Calculated properties

- Ti2RhPtGa2 (P-6m2, No. 187), biaxially strained by +2.4% in the (0001) plane: v2-sregTM density of states within about 0.2 eV of the Fermi level 0.507 states/eV per atom
- Ba3ZnO (Pm-3m, No. 221), fixed Ca3ZnO cell: r2SCAN density of states within about 0.2 eV of the Fermi level 0.943 states/eV per atom
- MgYIr2Ga2 (P-3m1, No. 164), biaxially strained by +2% in the (0001) plane: PBEsol density of states within about 0.2 eV of the Fermi level 0.309 states/eV per atom, energy relative to the unstrained cell 11.25 meV/atom, mean in-plane stress, positive in tension 5.260 GPa
- Nb3S5Te (Cm, No. 8): rVV10 density of states within about 0.2 eV of the Fermi level 0.988 states/eV per atom
- PbFeO3 (Pm-3m): WC density of states within about 0.2 eV of the Fermi level 0.267 states/eV per atom, spin polarisation near the Fermi level -6.03 %, largest spin moment on one atom 2.914 μB [measured: PbFeO3 (charge-ordered orthorhombic perovskite superstructure, Cmcm): ordered moment = 3.8 μB (for Fe, 2 K, neutron powder diffraction)]
- NbMo4Si (Amm2, No. 38), +2% [001] uniaxial strain: BEEF-vdW density of states within about 0.2 eV of the Fermi level 0.852 states/eV per atom, energy relative to the unstrained cell 3.933 meV/atom, uniaxial stress, positive in tension 4.205 GPa
- LaB2C2 (P4/mbm, No. 127): MS-B86bl density of states within about 0.2 eV of the Fermi level 0.198 states/eV per atom
- Ti2WCu (P4/mmm, No. 123), fixed Ti2WAl cell: WC density of states within about 0.2 eV of the Fermi level 0.998 states/eV per atom, mean Fermi velocity 3.192 10⁵ m/s
- Ga2SbS4 (I4/m, No. 87), biaxially strained by +1.6% in the (001) plane: optB86b-vdW (remark: doubtful: a missing or small moment may come from starting with too little spin, or none) density of states within about 0.2 eV of the Fermi level 0.675 states/eV per atom
- MgPd2In3 (P6/mmm, No. 191): r2SCAN density of states within about 0.2 eV of the Fermi level 0.343 states/eV per atom
- Sc2HfSe4 (Cmmm, No. 65): MS1 density of states within about 0.2 eV of the Fermi level 0.468 states/eV per atom
- dicobalt boride (Co2B) (C2/m, No. 12): WC density of states within about 0.2 eV of the Fermi level 1.119 states/eV per atom, spin polarisation near the Fermi level -58.14 %, largest spin moment on one atom 1.056 μB [measured: Co2B (I4/mcm): ordered moment = 0.81 μB (single crystal, for Co, magnetometry)]
- YAg3Ge (P4mm, No. 99): GAM density of states within about 0.2 eV of the Fermi level 0.549 states/eV per atom
- BaAlGaSn2 (I-4m2), on the lattice of BaMgGaSn2: PBEsol density of states within about 0.2 eV of the Fermi level 0.382 states/eV per atom, Drude plasma energy (mean over directions) 4.766 eV, Drude plasma energy (in the basal plane) 4.890 eV, Drude plasma energy (along c) 4.510 eV, resistivity times mean free path, ρλ (mean over directions) 18.01 10⁻¹⁶ Ω m², resistivity times mean free path, ρλ (in the basal plane) 17.53 10⁻¹⁶ Ω m²
- MoSi2-type Ti2Pd (I4/mmm, No. 139): PBEsol+SOC density of states within about 0.2 eV of the Fermi level 0.644 states/eV per atom, mean Fermi velocity 4.011 10⁵ m/s
- RaCu2Cl6 (Immm, No. 71), fixed RaAg2Cl6 cell: HSE06 (remark: doubtful: it relaxed to a cell whose proportions differ from the given one's by over 8%) density of states within about 0.2 eV of the Fermi level 0.177 states/eV per atom
- Mo3W5 (Cmmm, No. 65): HISS density of states within about 0.2 eV of the Fermi level 0.334 states/eV per atom
- TiVAl6 (P4/mmm, No. 123): HSE06 density of states within about 0.2 eV of the Fermi level 0.239 states/eV per atom
- RuN2 (Pnnm), +3% uniaxial strain along [001]: PBEsol (remark: doubtful: the average over energy may be far from the value at the Fermi level itself, and can even change the other way) density of states within about 0.2 eV of the Fermi level 0.440 states/eV per atom
- Ti3Cu (I4/mmm): PBEsol density of states within about 0.2 eV of the Fermi level 1.450 states/eV per atom, mean Fermi velocity 1.863 10⁵ m/s, Drude plasma energy (mean over directions) 3.710 eV, Drude plasma energy (in the basal plane) 3.942 eV, Drude plasma energy (along c) 3.196 eV, resistivity times mean free path, ρλ (mean over directions) 8.994 10⁻¹⁶ Ω m²
- kotulskite (palladium monotelluride), biaxially strained by -2.4% in the (10-10) plane: r2SCAN density of states within about 0.2 eV of the Fermi level 0.484 states/eV per atom, mean Fermi velocity 5.864 10⁵ m/s, Drude plasma energy (mean over directions) 5.614 eV, resistivity times mean free path, ρλ (mean over directions) 12.42 10⁻¹⁶ Ω m², energy relative to the unstrained cell 8.117 meV/atom, mean in-plane stress, positive in tension -2.638 GPa
- Mg2Pd3Sn2 (R3m, No. 160): WC density of states within about 0.2 eV of the Fermi level 0.376 states/eV per atom
- trichromium silicide (Cr3Si) (Fm-3m, No. 225): PBEsol density of states within about 0.2 eV of the Fermi level 0.844 states/eV per atom, mean Fermi velocity 2.956 10⁵ m/s, spin polarisation near the Fermi level -2.39 %, largest spin moment on one atom 0.647 μB
- MoPt2-type WPt2: LAK density of states within about 0.2 eV of the Fermi level 0.536 states/eV per atom, mean Fermi velocity 5.772 10⁵ m/s
- Y3PdAg2 (P-3m1, No. 164): HSE12s density of states within about 0.2 eV of the Fermi level 0.548 states/eV per atom
- CaMgZn2Ga (I-4m2, No. 119): rVV10 density of states within about 0.2 eV of the Fermi level 0.511 states/eV per atom
- Ti4Rh (R-3m): HSE12s density of states within about 0.2 eV of the Fermi level 0.726 states/eV per atom
- AgCu8 (I4/mmm, No. 139): HSE06 density of states within about 0.2 eV of the Fermi level 0.236 states/eV per atom
- tungsten monosulfide (WS) (I41md, No. 109), fixed NbS cell: SCAN+rVV10 density of states within about 0.2 eV of the Fermi level 0.740 states/eV per atom, mean Fermi velocity 4.219 10⁵ m/s
- SrPdZn2 (R3m): LDA (VWN) density of states within about 0.2 eV of the Fermi level 0.477 states/eV per atom, mean Fermi velocity 6.665 10⁵ m/s
- Y3CoAl3Sn2 (P-62m, No. 189): HSE06 density of states within about 0.2 eV of the Fermi level 0.211 states/eV per atom, shear modulus (Hill average) 62.21 GPa, Young's modulus (Hill average) 149.8 GPa, elastic constant C11 143.3 GPa, elastic constant C12 46.30 GPa, elastic constant C13 53.77 GPa
- WMoSi2C4 (P3m1, No. 156): SCAN density of states within about 0.2 eV of the Fermi level 0.376 states/eV per atom